[PBE] FeSi-type RuSi (remark: without LO-TO splitting): highest-frequency Γ mode without LO–TO splitting = 434 cm^-1
[r2SCAN] monoclinic NiP₂ (space group C2/c) (remark: without LO-TO splitting): highest-frequency Γ mode without LO–TO splitting = 470 cm^-1
[MACE-MPA-0 (machine-learned potential)] D022 NbAl3 (space group I4/mmm) (remark: without LO-TO splitting): highest-frequency Γ mode without LO–TO splitting = 363 cm^-1
[PBEsol] tetragonal GaSb (space group I-4m2), -2.25% uniaxial strain along [110] (remark: without LO-TO splitting): highest-frequency Γ mode without LO–TO splitting = 157 cm^-1; vs expt.: unstrained GaSb (zinc blende, F-43m): highest zone-centre phonon 225.6 cm⁻¹ (Raman scattering)
[PBE] orthorhombic ordered Cu₂S₀.₅Se₀.₅ (space group Amm2) (remark: without LO-TO splitting): highest-frequency Γ mode without LO–TO splitting = 369 cm^-1
[PBEsol+D3(BJ)-ATM] InAs, +2.25% biaxial strain in the (110) plane (remark: without LO-TO splitting): highest-frequency Γ mode without LO–TO splitting = 210 cm^-1; vs expt.: unstrained InAs (zinc blende, F-43m): highest zone-centre phonon 218.7 cm⁻¹ (300 K, micro-Raman backscattering)
[Stillinger-Weber (force field)] orthorhombic ordered CdS₀.₅Se₀.₅ (space group Pmn2₁) (remark: without LO-TO splitting): highest-frequency Γ mode without LO–TO splitting = 367 cm^-1
[PET-OMat-S (machine-learned potential)] rhombohedral Li₄Cr₃NiO₈ (space group R-3m) (remark: not the ground state; without LO-TO splitting): highest-frequency Γ mode without LO–TO splitting = 563 cm^-1
[r2SCAN] LuSi (space group Cmcm) (remark: doubtful; without LO-TO splitting): highest-frequency Γ mode without LO–TO splitting = 364 cm^-1
[PBE] rhombohedral MgSnO₃ (space group R3c), -1% uniaxial strain along [0001] (remark: doubtful; without LO-TO splitting): highest-frequency Γ mode without LO–TO splitting = 618 cm^-1
[PBE] GaTe, sheet (remark: without LO-TO splitting): highest-frequency Γ mode without LO–TO splitting = 271 cm^-1
[r2SCAN] trigonal In₂NP (space group P3m1) (remark: without LO-TO splitting): highest-frequency Γ mode without LO–TO splitting = 496 cm^-1
[PBEsol] tetragonal CsAgO (space group I4/mmm), started as I4/mmm (remark: without LO-TO splitting): highest-frequency Γ mode without LO–TO splitting = 503 cm^-1
[bond-order (force field)] rhombohedral Cd₆Se₅Te (space group R3) (remark: without LO-TO splitting): highest-frequency Γ mode without LO–TO splitting = 225 cm^-1
[WC] Sn₂CO₂, 2D slab (remark: without LO-TO splitting): highest-frequency Γ mode without LO–TO splitting = 684 cm^-1
[WC] AlNbO4 (space group P2/c) (remark: without LO-TO splitting): highest-frequency Γ mode without LO–TO splitting = 835 cm^-1
[PET-MAD-S 1.6 (machine-learned potential)] tetragonal LuNi₂Si₂ (space group I4/mmm), -2% biaxial strain in the (001) plane (remark: without LO-TO splitting): highest-frequency Γ mode without LO–TO splitting = 400 cm^-1
[r²SCAN+D3(BJ)] Hg2ClI (space group I4mm), +2% uniaxial strain along [110] (remark: without LO-TO splitting): highest-frequency Γ mode without LO–TO splitting = 250 cm^-1
[PET-OMat-S (machine-learned potential)] hexagonal Na₅AgTe₃ (space group P-62m) (remark: without LO-TO splitting): highest-frequency Γ mode without LO–TO splitting = 192 cm^-1
[LDA] rhombohedral B₂PSb (space group R3m), at 8 GPa (remark: without LO-TO splitting): highest-frequency Γ mode without LO–TO splitting = 827 cm^-1
[SevenNet-l3i5 (machine-learned potential)] tetragonal Sc₂PbSnO₆ (space group P4/mmm) (remark: without LO-TO splitting): highest-frequency Γ mode without LO–TO splitting = 685 cm^-1
[PET-OMat-S (machine-learned potential)] CsCl-type LiHg (space group Pm-3m), +1.5% uniaxial strain along [110] (remark: without LO-TO splitting): highest-frequency Γ mode without LO–TO splitting = 248 cm^-1
[PET-OMAD-S (machine-learned potential)] tetragonal PbZnCdSn₂S₅ (space group I4mm) (remark: without LO-TO splitting): highest-frequency Γ mode without LO–TO splitting = 322 cm^-1
[PET-MAD-S 1.6 (machine-learned potential)] tetragonal Cu₂PbGeS₄ (space group I-4), -1.2% biaxial strain in the (001) plane (remark: without LO-TO splitting): highest-frequency Γ mode without LO–TO splitting = 339 cm^-1
[PET-MAD-S 1.6 (machine-learned potential)] PtGe (space group F-43m), on the lattice of SnGe (remark: without LO-TO splitting): highest-frequency Γ mode without LO–TO splitting = 125 cm^-1
[PBEsol] tetragonal ordered Hf₀.₇₅Zr₀.₂₅O₂ (space group P-42m), +1% biaxial strain in the (001) plane (remark: without LO-TO splitting): highest-frequency Γ mode without LO–TO splitting = 702 cm^-1
[PET-MAD-S 1.6 (machine-learned potential)] hexagonal Na₅LiSe₆ (space group P-62m) (remark: without LO-TO splitting): highest-frequency Γ mode without LO–TO splitting = 259 cm^-1
[PBEsol] rhombohedral CsBrF₆ (space group R-3), -0.75% uniaxial strain along [0001] (remark: without LO-TO splitting): highest-frequency Γ mode without LO–TO splitting = 552 cm^-1; vs expt.: unstrained CsBrF6 (R-3): highest zone-centre phonon 562 cm⁻¹ (powder, Raman)
[PET-MAD-S 1.6 (machine-learned potential)] tetragonal ordered GaP₀.₅Sb₀.₅ (space group P-4m2), +0.5% biaxial strain in the (001) plane (remark: without LO-TO splitting): highest-frequency Γ mode without LO–TO splitting = 322 cm^-1
[GFN1-xTB (tight binding)] tetragonal Pb₄CdSe₅ (space group I4/mmm) (remark: without LO-TO splitting): highest-frequency Γ mode without LO–TO splitting = 171 cm^-1
[PBE] orthorhombic TiVGe₂ (space group Pmm2) (remark: without LO-TO splitting): highest-frequency Γ mode without LO–TO splitting = 332 cm^-1
[PET-OMAD-S+D3(BJ) (machine-learned potential)] orthorhombic ordered In₀.₅Al₀.₅P₀.₅Sb₀.₅ (space group Pmm2), -1% uniaxial strain along [001] (remark: without LO-TO splitting): highest-frequency Γ mode without LO–TO splitting = 396 cm^-1